Relaxed structures from a DFT study of Pd on Be's site in BeO (P63mc)

They can include metastable forms and reference structures, such as a clean host or a free molecule. Learned potentials proposed many of the starting structures, and made any amorphous part.

A periodic cell (Be51O52Pd, charge +3, atomic moments summing to 0.9 μB), relaxed in r2SCAN with forces of up to 0.63 eV/Å left:
104
Lattice="6.7271 6.991 0 -2.6908 9.3213 0 4.0363 2.3303 8.741" pbc="T T T"
Be 0.004 6.198 0.011
Be 2.682 6.226 0.005
Be 1.328 8.545 0.011
Be 2.718 10.897 0.002
Be 1.358 13.186 0.004
Be 4.024 13.217 0.001
Be 1.46 3.961 0.055
Be 5.317 6.083 0.051
Be -1.296 8.404 0.058
Be 3.866 8.596 0.062
Be 0.178 10.913 0.059
Be 5.284 10.97 0.056
O 0.003 6.215 1.644
O 2.688 6.22 1.642
O 5.371 6.214 1.647
O -1.341 8.542 1.648
O 1.34 8.549 1.647
O 2.704 10.879 1.645
O 4.04 13.218 1.639
O 1.353 3.884 1.652
O 4.035 3.882 1.674
O 6.728 8.532 1.697
O 4.019 8.551 1.657
O 0.015 10.876 1.656
O 5.38 10.883 1.651
Be 2.675 3.093 2.176
Be 1.342 5.459 2.194
Be 4.016 5.459 2.164
Be 5.315 7.743 2.223
Be 0.016 7.758 2.204
Be 2.666 7.769 2.203
Be -1.282 10.059 2.225
Be 1.371 10.088 2.198
Be 4.034 10.104 2.208
Be 6.721 10.164 2.217
Be 2.724 12.416 2.153
Be 5.388 12.45 2.197
Be 4.04 14.757 2.2
O 2.696 3.111 3.842
O 1.344 5.441 3.823
O 4.036 5.431 3.838
O 0.002 7.77 3.835
O 2.688 7.766 3.833
O 5.379 7.765 3.826
O 8.076 7.768 3.828
O 1.349 10.097 3.829
O 4.037 10.099 3.833
O 6.726 10.099 3.821
O 2.692 12.432 3.836
O 5.385 12.432 3.826
O 4.04 14.763 3.823
Be 4.042 3.881 3.986
Be 1.326 3.905 4.349
Be 2.692 10.854 4.349
Be 4.062 13.22 4.345
Be 2.669 6.226 4.352
Be 5.404 6.216 4.352
Be 1.343 8.543 4.369
Be 4.029 8.547 4.367
Be 6.726 8.547 4.365
Be 0.008 10.854 4.354
Be 5.373 10.882 4.365
Be 6.728 13.213 4.365
Be 5.389 15.528 4.369
O 2.689 6.22 6.003
O 5.393 6.212 6
O 4.038 8.538 6.013
O 6.726 8.547 6.011
O 9.404 8.533 6.001
O 1.345 8.559 6.026
O 2.696 10.864 6
O 5.373 10.88 6.012
O 8.046 10.886 5.989
O 4.063 13.214 5.99
O 6.742 13.213 6.017
O 5.38 15.531 6.019
O 4.035 3.856 6.448
Be 2.83 12.363 6.45
Be 4.039 5.553 6.455
Be 8.05 7.745 6.529
Be 2.682 7.792 6.533
Be 5.387 7.782 6.525
Be 9.277 10.033 6.452
Be 1.342 10.101 6.528
Be 4.05 10.078 6.528
Be 6.693 10.097 6.529
Be 5.421 12.429 6.53
Be 8.068 12.438 6.532
Be 4.054 14.758 6.531
Be 6.732 14.764 6.541
O 6.732 5.424 8.215
O 4.051 5.68 8.177
O 8.037 7.738 8.205
O 2.681 7.794 8.201
O 5.378 7.769 8.195
O 9.077 9.97 8.157
O 4.046 10.075 8.196
O 6.674 10.09 8.196
O 3.021 12.31 8.158
O 5.443 12.427 8.201
O 8.093 12.425 8.208
O 6.732 14.772 8.212
O 8.063 17.149 8.21
Pd 4.016 3.82 8.478

A periodic cell (Be51O52Pd, charge +3, net moment 1 μB), relaxed in HSE06 with forces of up to 0.22 eV/Å left:
104
Lattice="6.7271 6.991 0 -2.6908 9.3213 0 4.0363 2.3303 8.741" pbc="T T T"
Be 0.008 6.197 0.008
Be 2.677 6.228 0.002
Be 1.326 8.543 0.008
Be 2.713 10.897 0
Be 1.359 13.194 0.007
Be 1.468 3.964 0.056
Be 5.316 6.08 0.052
Be -1.291 8.401 0.058
Be 3.858 8.604 0.064
Be 0.179 10.922 0.06
Be 5.272 10.969 0.058
O 0.004 6.215 1.644
O 2.686 6.222 1.642
O 5.372 6.215 1.647
O -1.34 8.541 1.648
O 1.339 8.549 1.647
O 2.702 10.878 1.643
O 4.042 13.219 1.637
O 1.352 3.885 1.653
O 4.036 3.884 1.685
O 6.727 8.531 1.669
O 4.017 8.553 1.659
O 0.016 10.877 1.658
O 5.377 10.883 1.651
Be 2.671 3.093 2.179
Be 1.342 5.459 2.193
Be 4.016 5.466 2.165
Be 5.319 7.747 2.22
Be 0.017 7.758 2.204
Be 2.666 7.771 2.203
Be -1.288 10.062 2.221
Be 1.369 10.087 2.199
Be 4.032 10.104 2.211
Be 6.72 10.157 2.211
Be 2.729 12.415 2.152
Be 5.39 12.449 2.196
Be 4.041 14.757 2.199
O 2.693 3.109 3.841
O 1.344 5.443 3.824
O 4.036 5.436 3.836
O 0.003 7.771 3.836
O 2.687 7.766 3.836
O 5.379 7.765 3.827
O 8.076 7.768 3.827
O 1.349 10.097 3.831
O 4.037 10.098 3.835
O 6.725 10.098 3.819
O 2.697 12.43 3.832
O 5.387 12.432 3.827
O 4.041 14.763 3.823
Be 4.043 3.882 3.95
Be 1.324 3.905 4.346
Be 2.692 10.854 4.35
Be 4.064 13.22 4.343
Be 2.669 6.226 4.353
Be 5.405 6.218 4.353
Be 1.344 8.543 4.372
Be 4.029 8.546 4.369
Be 6.726 8.547 4.364
Be 0.007 10.854 4.353
Be 5.374 10.882 4.364
Be 6.728 13.214 4.366
Be 5.389 15.529 4.369
O 2.689 6.215 6.006
O 5.392 6.208 6.002
O 4.039 8.536 6.016
O 6.725 8.546 6.012
O 9.403 8.532 6.001
O 1.345 8.558 6.028
O 2.696 10.864 6.001
O 5.373 10.88 6.013
O 8.045 10.887 5.987
O 4.063 13.215 5.989
O 6.74 13.215 6.018
O 5.38 15.532 6.019
Be 9.277 10.034 6.448
Be 2.829 12.364 6.449
O 4.034 3.847 6.471
Be 4.039 5.542 6.452
Be 8.05 7.745 6.533
Be 2.684 7.788 6.535
Be 5.386 7.779 6.53
Be 1.342 10.101 6.527
Be 4.05 10.077 6.531
Be 6.693 10.098 6.53
Be 5.418 12.43 6.531
Be 8.065 12.438 6.533
Be 4.056 14.758 6.534
Be 6.731 14.765 6.544
O 6.739 5.429 8.217
O 4.05 5.638 8.184
O 8.04 7.739 8.206
O 2.682 7.787 8.202
O 5.382 7.763 8.196
O 9.091 9.989 8.159
O 4.046 10.07 8.196
O 6.676 10.094 8.196
O 3.004 12.331 8.162
O 5.437 12.43 8.201
O 8.086 12.43 8.208
O 6.733 14.775 8.214
O 8.065 17.155 8.209
Pd 4.029 3.806 8.475
Be 8.066 15.548 8.74

A periodic cell (Be51O52Pd, charge +2, net moment 2 μB), relaxed in HSE06:
104
Lattice="6.7271 6.991 0 -2.6908 9.3213 0 4.0363 2.3303 8.741" pbc="T T T"
Be 1.428 3.985 0.031
Be 5.322 6.095 0.031
Be 0.01 6.208 -0.001
Be -1.3 8.42 0.035
Be 1.332 8.536 0
Be 3.905 8.568 0.036
Be 0.137 10.877 0.032
Be 5.309 10.989 0.036
O 1.351 3.89 1.65
O 0.003 6.211 1.645
O 2.692 6.223 1.644
O 5.376 6.21 1.65
O 1.34 8.545 1.645
O 0.009 10.869 1.65
O 2.702 10.872 1.643
O 4.036 13.213 1.643
O 4.032 3.876 1.678
O -1.345 8.534 1.651
O 4.028 8.549 1.652
O 6.727 8.545 1.705
O 5.378 10.886 1.652
Be 2.722 12.411 2.15
Be 2.669 3.089 2.164
Be 1.345 5.456 2.188
Be 4.023 5.461 2.158
Be 5.335 7.748 2.215
Be 0.01 7.757 2.195
Be 2.675 7.772 2.193
Be -1.303 10.063 2.214
Be 1.362 10.086 2.188
Be 4.037 10.1 2.198
Be 6.722 10.152 2.214
Be 5.386 12.445 2.192
Be 4.038 14.754 2.194
O 2.693 3.106 3.836
O 1.346 5.44 3.825
O 4.035 5.433 3.834
O 0.001 7.766 3.833
O 2.689 7.768 3.83
O 5.379 7.765 3.831
O 8.077 7.763 3.832
O 1.348 10.095 3.825
O 4.037 10.098 3.831
O 6.728 10.103 3.83
O 2.692 12.428 3.832
O 5.383 12.431 3.83
O 4.038 14.758 3.828
Be 4.039 3.881 3.979
Be 1.331 3.901 4.357
Be 2.672 6.226 4.355
Be 5.402 6.217 4.358
Be 1.342 8.541 4.366
Be 4.031 8.545 4.367
Be 6.729 8.546 4.365
Be 0.006 10.853 4.358
Be 2.69 10.853 4.354
Be 5.374 10.88 4.367
Be 4.055 13.214 4.354
Be 6.728 13.21 4.366
Be 5.386 15.526 4.369
O 2.683 6.229 5.997
O 5.396 6.221 5.998
O 4.038 8.538 6.013
O 6.733 8.55 6.01
O 9.409 8.53 5.999
O 1.339 8.553 6.016
O 2.691 10.86 5.997
O 5.374 10.877 6.013
O 8.058 10.884 5.997
O 4.053 13.206 5.998
O 6.739 13.208 6.016
O 5.378 15.525 6.018
O 4.035 3.883 6.495
Be 4.037 5.577 6.505
Be 8.055 7.742 6.541
Be 2.678 7.795 6.54
Be 5.394 7.788 6.538
Be 9.295 10.03 6.504
Be 1.34 10.094 6.537
Be 4.047 10.077 6.54
Be 6.702 10.1 6.539
Be 2.811 12.357 6.504
Be 5.413 12.426 6.54
Be 8.074 12.437 6.538
Be 4.044 14.754 6.539
Be 6.729 14.759 6.546
O 6.713 5.412 8.213
O 4.041 5.782 8.164
O 8.039 7.713 8.207
O 2.662 7.822 8.199
O 5.406 7.802 8.196
O 9.116 9.927 8.163
O 4.053 10.059 8.197
O 6.683 10.101 8.195
O 2.987 12.256 8.165
O 5.445 12.424 8.2
O 8.107 12.423 8.205
O 6.726 14.76 8.21
O 8.06 17.12 8.205
Pd 4.032 3.883 8.503
Be 6.724 8.562 8.736
Be 6.755 13.21 8.736
Be 5.378 15.507 8.739
Be 8.056 15.555 8.736

A periodic cell (Be51O52Pd, charge +1, net moment 1 μB), relaxed in HSE06 with forces of up to 0.16 eV/Å left:
104
Lattice="6.7271 6.991 0 -2.6908 9.3213 0 4.0363 2.3303 8.741" pbc="T T T"
Be 1.441 4.005 0.021
Be 5.315 6.073 0.022
Be -1.319 8.469 0.013
Be 3.935 8.515 0.015
Be 0.085 10.863 0.011
Be 5.374 10.994 0.016
O 0.007 6.214 1.647
O 2.701 6.223 1.649
O -1.351 8.536 1.648
O 1.339 8.545 1.646
O 4.027 8.543 1.647
O 0.004 10.87 1.649
O 2.705 10.868 1.643
O 5.387 10.893 1.648
O 4.036 13.207 1.648
O 1.364 3.9 1.659
O 4.038 3.867 1.674
O 5.374 6.194 1.659
O 6.699 8.563 1.707
Be 2.676 3.091 2.165
Be 4.029 5.446 2.165
Be 1.352 5.455 2.188
Be 0.003 7.764 2.186
Be 2.68 7.772 2.188
Be 5.348 7.75 2.201
Be -1.331 10.079 2.183
Be 1.356 10.089 2.179
Be 4.045 10.097 2.184
Be 6.729 10.142 2.202
Be 2.715 12.411 2.156
Be 5.388 12.443 2.188
Be 4.037 14.753 2.188
O 2.694 3.104 3.841
O 1.349 5.443 3.831
O 4.036 5.428 3.843
O 0.002 7.766 3.83
O 2.692 7.769 3.83
O 5.377 7.765 3.831
O 8.071 7.763 3.82
O 1.348 10.094 3.821
O 4.038 10.099 3.828
O 6.729 10.107 3.833
O 2.687 12.428 3.839
O 5.383 12.432 3.832
O 4.039 14.754 3.827
Be 4.034 3.88 4.068
Be 1.334 3.898 4.364
Be 2.679 6.227 4.364
Be 5.404 6.219 4.359
Be 1.344 8.542 4.363
Be 4.035 8.546 4.367
Be 6.73 8.547 4.36
Be 0.001 10.848 4.353
Be 2.689 10.856 4.36
Be 5.376 10.88 4.367
Be 4.05 13.212 4.363
Be 6.73 13.208 4.368
Be 5.385 15.527 4.362
O 2.688 6.239 6.002
O 5.411 6.234 5.99
O 1.341 8.549 6.01
O 4.042 8.546 6.014
O 9.407 8.51 5.985
O 6.74 8.552 6.006
O 2.683 10.866 5.999
O 5.371 10.879 6.012
O 8.054 10.878 6.001
O 4.043 13.205 6.002
O 6.741 13.202 6.018
O 5.384 15.516 6.009
O 3.996 3.906 6.449
Be 4.056 5.6 6.541
Be 8.058 7.73 6.549
Be 2.682 7.799 6.546
Be 5.404 7.797 6.549
Be 9.283 10.001 6.54
Be 1.337 10.091 6.544
Be 4.039 10.088 6.549
Be 6.702 10.102 6.545
Be 5.404 12.427 6.549
Be 8.087 12.429 6.544
Be 4.044 14.752 6.546
Be 6.733 14.752 6.548
Be 2.78 12.373 6.553
O 6.726 5.411 8.206
O 4.12 5.862 8.159
O 8.03 7.663 8.206
O 2.667 7.835 8.198
O 5.436 7.845 8.198
O 9.083 9.814 8.157
O 4.045 10.069 8.198
O 6.671 10.113 8.195
O 2.946 12.276 8.167
O 5.444 12.428 8.201
O 8.139 12.407 8.202
O 6.74 14.742 8.207
O 8.058 17.093 8.2
Pd 3.915 3.95 8.476
Be 4.057 8.551 8.735
Be 6.744 8.567 8.733
Be 5.362 10.873 8.737
Be 6.767 13.195 8.734
Be 5.378 15.481 8.737
Be 8.064 15.551 8.735

A periodic cell (Be51O52Pd, net moment 2 μB), relaxed in HSE06:
104
Lattice="6.7271 6.991 0 -2.6908 9.3213 0 4.0363 2.3303 8.741" pbc="T T T"
Be 1.4 3.982 0.004
Be 5.308 6.116 0.007
Be -1.322 8.495 -0.001
Be 0.06 10.859 0.003
Be 2.724 10.87 0.001
Be 1.332 13.157 0.005
Be 4.017 13.228 0.002
O 0.003 6.215 1.649
O -1.347 8.543 1.65
O 4.037 8.541 1.647
O 5.393 10.884 1.647
O 1.355 3.893 1.661
O 4.034 3.867 1.662
O 2.701 6.219 1.658
O 5.37 6.202 1.663
O 1.341 8.545 1.65
O 0.002 10.868 1.657
O 2.704 10.872 1.652
O 4.031 13.208 1.656
O 6.724 8.546 1.904
Be 2.69 3.1 2.194
Be 1.35 5.447 2.186
Be 4.03 5.423 2.196
Be 0.001 7.766 2.185
Be 2.688 7.769 2.186
Be 5.36 7.75 2.24
Be -1.33 10.083 2.232
Be 1.353 10.093 2.182
Be 4.049 10.096 2.18
Be 6.735 10.125 2.24
Be 2.691 12.425 2.191
Be 5.385 12.438 2.185
Be 4.035 14.761 2.184
O 1.348 5.444 3.828
O 0.002 7.762 3.833
O 2.69 7.773 3.83
O 1.352 10.092 3.823
O 4.045 10.094 3.829
O 2.686 12.428 3.849
O 5.384 12.431 3.83
O 4.041 14.76 3.827
O 2.691 3.103 3.853
O 4.035 5.426 3.853
O 8.088 7.749 3.866
O 5.363 7.758 3.87
O 6.726 10.123 3.871
Be 1.341 3.897 4.371
Be 4.031 3.88 4.386
Be 2.685 6.224 4.357
Be 5.392 6.212 4.368
Be 1.343 8.543 4.363
Be 4.032 8.543 4.381
Be 6.731 8.546 4.372
Be 0.007 10.856 4.365
Be 2.694 10.862 4.355
Be 5.376 10.883 4.379
Be 4.044 13.21 4.356
Be 6.73 13.205 4.366
Be 5.387 15.524 4.378
O 2.678 6.239 5.991
O 5.417 6.23 5.992
O 1.339 8.546 6.011
O 4.037 8.543 6.026
O 9.414 8.508 5.989
O 6.739 8.553 6.022
O 2.689 10.851 5.993
O 5.367 10.881 6.022
O 8.053 10.889 6
O 4.057 13.207 5.993
O 6.737 13.204 6.016
O 5.385 15.515 6.019
O 4.028 3.888 6.103
Be 4.05 5.551 6.516
Be 9.326 10.03 6.519
Be 1.338 10.094 6.545
Be 2.754 12.389 6.512
Be 8.084 12.432 6.543
Be 4.042 14.749 6.549
Be 8.065 7.738 6.557
Be 2.68 7.79 6.553
Be 5.4 7.786 6.558
Be 4.035 10.089 6.557
Be 6.709 10.105 6.553
Be 5.399 12.431 6.555
Be 6.731 14.753 6.554
O 4.084 5.872 8.095
O 9.062 9.838 8.098
O 2.947 12.277 8.116
O 6.717 5.412 8.202
O 8.027 7.668 8.209
O 2.653 7.842 8.204
O 5.431 7.843 8.207
O 4.043 10.069 8.204
O 6.661 10.114 8.203
O 5.44 12.432 8.207
O 8.119 12.419 8.2
O 6.733 14.746 8.208
O 8.053 17.099 8.2
Pd 3.945 3.932 8.614
Be 4.05 8.551 8.735
Be 6.741 8.563 8.74
Be 7.987 10.842 8.735
Be 5.36 10.876 8.739
Be 9.416 13.312 8.736

A periodic cell (Be51O52Pd, charge -1, net moment 1 μB), relaxed in HSE06 with forces of up to 0.15 eV/Å left:
104
Lattice="6.7271 6.991 0 -2.6908 9.3213 0 4.0363 2.3303 8.741" pbc="T T T"
O 1.347 3.889 1.659
O 4.03 3.872 1.658
O 0 6.208 1.651
O 2.697 6.221 1.657
O 5.368 6.212 1.659
O -1.343 8.541 1.653
O 1.337 8.546 1.651
O 4.03 8.547 1.655
O 0.006 10.868 1.659
O 2.703 10.879 1.656
O 5.384 10.887 1.656
O 4.026 13.215 1.656
O 6.725 8.546 1.983
Be 2.684 3.099 2.185
Be 1.347 5.44 2.178
Be 4.032 5.43 2.188
Be -0.002 7.764 2.179
Be 2.689 7.774 2.179
Be 5.366 7.764 2.235
Be -1.337 10.089 2.233
Be 1.35 10.096 2.177
Be 4.049 10.096 2.18
Be 6.726 10.114 2.236
Be 2.687 12.43 2.188
Be 5.379 12.434 2.18
Be 4.032 14.772 2.175
O 2.688 3.105 3.846
O 1.345 5.447 3.822
O 4.032 5.426 3.845
O 0.001 7.762 3.831
O 2.685 7.774 3.828
O 1.352 10.092 3.821
O 4.045 10.094 3.833
O 2.687 12.429 3.842
O 5.381 12.434 3.828
O 4.039 14.765 3.822
O 8.098 7.746 3.881
O 5.351 7.755 3.883
O 6.721 10.134 3.884
Be 1.339 3.9 4.373
Be 4.031 3.879 4.396
Be 2.683 6.223 4.355
Be 5.384 6.212 4.373
Be 1.342 8.544 4.364
Be 4.028 8.541 4.387
Be 6.728 8.548 4.365
Be 0.007 10.862 4.371
Be 2.694 10.861 4.354
Be 5.375 10.886 4.386
Be 4.043 13.215 4.353
Be 6.728 13.206 4.364
Be 5.386 15.527 4.38
O 2.668 6.238 5.979
O 5.412 6.223 5.993
O 1.335 8.546 6.009
O 4.033 8.537 6.029
O 9.418 8.517 5.99
O 6.735 8.555 6.023
O 2.688 10.839 5.978
O 5.363 10.883 6.029
O 8.05 10.9 5.993
O 4.065 13.215 5.977
O 6.732 13.211 6.009
O 5.383 15.521 6.02
O 4.036 3.883 6.078
Be 4.037 5.527 6.538
Be 1.339 10.1 6.545
Be 9.342 10.056 6.542
Be 2.768 12.381 6.53
Be 8.079 12.437 6.545
Be 4.037 14.748 6.548
Be 2.676 7.78 6.564
Be 5.397 7.774 6.565
Be 8.069 7.752 6.561
Be 4.031 10.085 6.57
Be 6.714 10.109 6.564
Be 5.396 12.435 6.565
Be 6.727 14.758 6.556
O 4.035 5.883 8.07
O 9.033 9.878 8.074
O 3.076 12.202 8.062
O 6.722 5.412 8.194
O 8.034 7.684 8.208
O 2.635 7.841 8.209
O 5.434 7.821 8.209
O 4.056 10.026 8.209
O 6.654 10.116 8.207
O 5.473 12.439 8.21
O 8.094 12.439 8.191
O 6.727 14.759 8.207
O 8.055 17.104 8.192
Pd 4.042 3.887 8.684
Be 5.394 6.265 8.728
Be 4.047 8.524 8.731
Be 9.361 8.509 8.729
Be 6.739 8.565 8.733
Be 2.728 10.837 8.725
Be 5.358 10.875 8.732
Be 8.02 10.862 8.726
Be 4.09 13.175 8.729
Be 6.766 13.209 8.739
Be 9.413 13.271 8.729
Be 5.362 15.501 8.739
Be 8.05 15.568 8.739

A periodic cell (Be51O52Pd, charge -2), relaxed in HSE06 with forces of up to 0.11 eV/Å left:
104
Lattice="6.7271 6.991 0 -2.6908 9.3213 0 4.0363 2.3303 8.741" pbc="T T T"
Pd 0.058 1.562 0.148
O 4.03 3.87 1.649
O 1.348 3.894 1.665
O -0.001 6.208 1.653
O 2.695 6.222 1.655
O 5.367 6.21 1.662
O -1.339 8.535 1.659
O 1.337 8.543 1.652
O 4.025 8.547 1.661
O 0.014 10.865 1.665
O 2.705 10.876 1.652
O 5.38 10.892 1.663
O 4.026 13.219 1.651
Be 2.678 3.095 2.179
Be 1.347 5.437 2.172
Be 4.033 5.431 2.175
Be -0.005 7.764 2.176
Be 2.689 7.776 2.175
Be 5.362 7.764 2.243
O 6.712 8.545 2.217
Be -1.347 10.093 2.226
Be 1.35 10.095 2.173
Be 4.053 10.094 2.182
Be 6.723 10.108 2.235
Be 2.689 12.428 2.176
Be 5.377 12.433 2.176
Be 4.032 14.778 2.176
O 2.682 3.1 3.832
O 4.024 5.423 3.825
O 1.347 5.454 3.818
O 0.006 7.755 3.833
O 2.677 7.774 3.827
O 1.361 10.088 3.817
O 4.047 10.091 3.836
O 2.689 12.426 3.82
O 5.378 12.442 3.826
O 4.036 14.768 3.823
O 5.307 7.732 3.916
O 8.132 7.725 3.91
O 6.718 10.179 3.917
Be 6.724 8.549 4.289
Be 2.697 10.861 4.349
Be 4.039 13.217 4.348
Be 1.34 3.908 4.379
Be 4.026 3.877 4.37
Be 2.682 6.222 4.354
Be 5.372 6.204 4.379
Be 1.342 8.542 4.364
Be 4.018 8.536 4.402
Be 0.014 10.859 4.375
Be 5.373 10.895 4.398
Be 6.728 13.203 4.365
Be 5.393 15.524 4.386
O 4.037 3.882 5.998
O 2.663 6.234 5.969
O 5.415 6.212 5.99
O 1.334 8.541 6.008
O 4.025 8.539 6.042
O 6.736 8.554 6.015
O 2.682 10.836 5.964
O 5.358 10.888 6.039
O 8.059 10.907 5.992
O 4.062 13.223 5.963
O 6.726 13.21 6.01
O 5.388 15.519 6.024
O 6.74 17.842 5.988
Be 2.657 3.088 6.544
Be 4.037 5.481 6.531
Be 1.341 10.1 6.543
Be 2.732 12.402 6.514
Be 8.078 12.435 6.545
Be 4.037 14.749 6.546
Be 2.679 7.768 6.571
Be 5.399 7.766 6.558
Be 8.073 7.766 6.553
Be 4.022 10.095 6.577
Be 6.725 10.104 6.556
Be 5.379 12.438 6.573
Be 6.726 14.756 6.56
O 4.025 5.859 8.025
O 9.071 9.903 8.046
O 3.065 12.203 8.005
O 6.729 5.42 8.187
O 8.043 7.701 8.205
O 2.641 7.829 8.211
O 5.429 7.811 8.206
O 4.054 10.031 8.213
O 6.666 10.113 8.204
O 5.459 12.44 8.213
O 8.087 12.44 8.188
O 6.728 14.758 8.208
O 8.06 17.096 8.187
Be 5.366 6.211 8.723
Be 4.047 8.523 8.728
Be 6.738 8.56 8.727
Be 9.394 8.554 8.722
Be 2.7 10.879 8.721
Be 5.363 10.875 8.727
Be 8.066 10.863 8.721
Be 4.025 13.185 8.726
Be 6.757 13.203 8.734
Be 9.43 13.223 8.726
Be 5.363 15.513 8.729
Be 8.058 15.564 8.733

A periodic cell (Be51O52Pd, charge -3, net moment 1 μB), relaxed in HSE06 with forces of up to 0.16 eV/Å left:
104
Lattice="6.7271 6.991 0 -2.6908 9.3213 0 4.0363 2.3303 8.741" pbc="T T T"
Be 0.021 6.181 0
Be -0.122 10.89 0.003
Be 2.715 10.871 0.003
Be 4.021 13.24 0
Pd 0.14 1.558 0.073
O 1.364 3.907 1.684
O 4.035 3.872 1.656
O 0.005 6.2 1.666
O 2.698 6.223 1.662
O 5.362 6.204 1.67
O -1.323 8.492 1.658
O 1.339 8.54 1.661
O 4.018 8.545 1.665
O 0.067 10.876 1.681
O 2.721 10.874 1.664
O 5.377 10.902 1.658
O 4.025 13.218 1.658
Be -1.423 10.141 1.836
Be 2.684 3.086 2.193
Be 1.352 5.44 2.186
Be 4.031 5.425 2.181
Be -0.002 7.764 2.192
Be 2.682 7.775 2.182
Be 1.354 10.091 2.185
Be 4.062 10.091 2.186
Be 6.727 10.105 2.179
Be 2.691 12.426 2.179
Be 5.381 12.437 2.185
Be 4.041 14.785 2.18
Be 5.333 7.747 2.253
O 6.675 8.539 2.37
O 2.682 3.101 3.841
O 4.017 5.414 3.83
O 1.347 5.461 3.831
O 0.003 7.752 3.846
O 2.666 7.777 3.835
O 1.362 10.082 3.825
O 4.056 10.088 3.835
O 2.691 12.423 3.821
O 5.375 12.446 3.828
O 4.033 14.773 3.82
O 5.251 7.699 3.925
O 6.723 10.221 3.917
O 8.14 7.723 3.995
Be 6.752 8.535 4.006
Be 2.696 10.848 4.341
Be 4.045 13.229 4.34
Be 1.337 3.907 4.389
Be 4.019 3.871 4.367
Be 2.679 6.224 4.356
Be 5.367 6.199 4.389
Be 1.332 8.542 4.372
Be 4.013 8.533 4.418
Be -0.006 10.85 4.383
Be 5.383 10.894 4.408
Be 6.725 13.207 4.376
Be 5.39 15.551 4.394
O 2.677 10.817 5.939
O 4.07 13.237 5.94
O 4.035 3.884 5.987
O 2.657 6.237 5.968
O 5.414 6.209 5.995
O 1.331 8.537 6.017
O 9.438 8.533 6.013
O 5.352 10.889 6.048
O 8.059 10.908 6.005
O 6.724 13.208 6.019
O 5.392 15.515 6.045
O 4.019 8.539 6.052
O 6.724 8.558 6.097
Be 4.038 5.485 6.525
Be 8.055 7.781 6.546
Be 1.338 10.101 6.542
Be 2.744 12.394 6.466
Be 4.043 14.755 6.545
Be 2.658 3.091 6.55
Be 2.681 7.77 6.578
Be 5.414 7.775 6.575
Be 4.021 10.098 6.595
Be 6.719 10.084 6.564
Be 5.365 12.435 6.599
Be 8.072 12.433 6.552
Be 6.721 14.755 6.569
O 3.163 12.132 7.898
O 3.998 5.868 8.013
O 9.098 9.939 8.068
O 6.749 5.44 8.176
O 8.063 7.713 8.225
O 2.634 7.832 8.22
O 5.426 7.79 8.235
O 4.064 10.004 8.227
O 6.673 10.119 8.228
O 5.481 12.439 8.224
O 8.088 12.445 8.196
O 6.734 14.76 8.219
O 8.059 17.089 8.182
Be 5.357 6.16 8.736
Be 6.738 8.553 8.722
Be 9.408 8.572 8.728
Be 2.684 10.898 8.716
Be 5.359 10.884 8.73
Be 8.055 10.866 8.726
Be 9.418 13.238 8.725
Be 5.371 15.52 8.732

A periodic cell (Be51O52Pd, charge -4), relaxed in HSE06 with forces of up to 0.31 eV/Å left:
104
Lattice="6.7271 6.991 0 -2.6908 9.3213 0 4.0363 2.3303 8.741" pbc="T T T"
Be 0.008 6.192 0.011
Be 1.32 8.555 0.008
Be -0.089 10.878 0.008
Be 2.716 10.872 0.023
Be 1.327 13.177 0.017
Be 4.021 13.234 0.022
Pd 0.039 1.543 0.058
O 4.019 8.552 1.646
O 5.376 10.899 1.647
O 1.364 3.907 1.659
O 4.032 3.869 1.675
O 0 6.207 1.673
O 2.699 6.225 1.669
O 5.371 6.194 1.652
O -1.327 8.514 1.661
O 1.338 8.543 1.673
O 0.038 10.87 1.672
O 2.712 10.873 1.676
O 4.031 13.214 1.673
Be 1.168 0.879 1.777
Be 5.574 7.879 1.758
Be 6.74 9.883 1.752
Be 2.66 3.084 2.202
Be 1.343 5.426 2.188
Be 4.044 5.451 2.191
Be -0.01 7.775 2.203
Be 2.711 7.777 2.192
Be 1.337 10.091 2.193
Be 4.082 10.079 2.198
Be 2.691 12.427 2.191
Be 5.395 12.412 2.198
Be 4.039 14.8 2.192
O 6.727 8.554 2.584
O 2.68 3.097 3.849
O 4.025 5.422 3.839
O 1.348 5.456 3.829
O 2.673 7.783 3.841
O 1.364 10.083 3.829
O 4.049 10.095 3.846
O 2.692 12.424 3.833
O 5.375 12.442 3.84
O 4.039 14.771 3.828
O 0.005 7.745 3.857
O 5.281 7.727 4.118
O 8.153 7.703 4.117
Be 6.72 8.551 4.13
O 6.71 10.206 4.137
Be 2.682 6.231 4.346
Be 2.701 10.843 4.343
Be 4.05 13.232 4.342
Be 1.313 3.896 4.408
Be 4.016 3.876 4.366
Be 5.385 6.24 4.401
Be 1.334 8.54 4.375
Be 4.04 8.534 4.436
Be -0.01 10.839 4.404
Be 5.389 10.88 4.439
Be 6.726 13.195 4.378
Be 5.391 15.544 4.426
O 2.678 10.822 5.948
O 4.072 13.229 5.947
O 4.044 3.884 5.993
O 2.658 6.249 5.958
O 5.432 6.183 6.022
O 1.33 8.534 6.027
O 8.087 10.935 6.031
O 6.723 13.202 6.03
O 6.775 17.851 6.028
O 3.999 8.56 6.1
O 5.323 10.903 6.101
O 5.394 15.486 6.087
O 6.738 8.555 6.184
Be 2.647 3.083 6.527
Be 4.043 5.501 6.493
Be 2.751 12.389 6.454
Be 2.684 7.773 6.595
Be 5.408 7.775 6.567
Be 8.066 7.772 6.556
Be 1.347 10.097 6.55
Be 4.013 10.104 6.624
Be 6.722 10.097 6.559
Be 5.364 12.433 6.609
Be 8.082 12.441 6.552
Be 4.043 14.742 6.564
Be 6.724 14.746 6.584
O 3.104 12.179 7.914
O 4.01 5.885 7.967
O 9.036 9.883 8.009
O 6.732 5.423 8.199
O 8.057 7.683 8.244
O 2.628 7.83 8.235
O 6.659 10.135 8.244
O 5.46 12.453 8.243
O 8.077 12.453 8.19
O 6.732 14.753 8.236
O 8.062 17.081 8.189
O 5.416 7.802 8.252
O 4.044 10.03 8.257
Be 5.357 6.192 8.723
Be 9.403 8.548 8.724
Be 6.738 8.561 8.721
Be 2.666 10.913 8.733
Be 8.061 10.874 8.718
Be 9.424 13.209 8.726
